Computed values

La5LuBi2O6 [No. 8] | HSE06 | V/N: 22 A^3/atom
La2BiO2 [No. 139], ε_biax = -0.8% in the (001) plane | PBEsol | V/N: 23 A^3/atom
CdHfN2 [No. 166], ε_biax = +0.8% in the (0001) plane | WC | V/N: 13 A^3/atom
Ba2LaNbO6 [No. 12] | SevenNet-l3i5+D3(BJ) (machine-learned potential) | V/N: 16 A^3/atom [measured: volume = 16.10 Å³/atom (diffraction)]
InGa2AlSb2As2 [Amm2] | LDA | V/N: 27 A^3/atom
Ba2Zn4Bi3P [No. 21] | r2SCAN | V/N: 26 A^3/atom
TaTi2W3 [No. 123] | SCAN | V/N: 16 A^3/atom
LaCoCd5 [No. 123] | PET-OMat-S (machine-learned potential) | V/N: 24 A^3/atom
MgSc2HfO6 [No. 148] | PET-OMAD-S+D3(BJ) (machine-learned potential) | V/N: 12 A^3/atom
HfSi5C6 [No. 146], ε_biax = -1.5% in the (0001) plane | rMS-RPBEl | V/N: 11 A^3/atom
SrScIr4 [No. 216] | rev-vdW-DF2 | V/N: 18 A^3/atom
SiC [No. 136], ε_biax = +1.6% in the (001) plane | EDIP (force field) | V/N: 12 A^3/atom [measured: unstrained SiC (R3m): volume = 10.33 Å³/atom (diffraction)]
CdHg2ZnTeS3 [No. 38] | HSE06 | V/N: 27 A^3/atom
Ba2ZrTaO6 [No. 225] | TPSS | V/N: 14 A^3/atom
Ge5SiN8 [No. 216], ε_biax = -0.75% in the (111) plane | PET-OMat-S (machine-learned potential) | V/N: 10 A^3/atom
KAu2 [No. 74] | PBEsol | V/N: 24 A^3/atom [measured: KAu2 (P63/mmc): volume = 22.34 Å³/atom (diffraction)]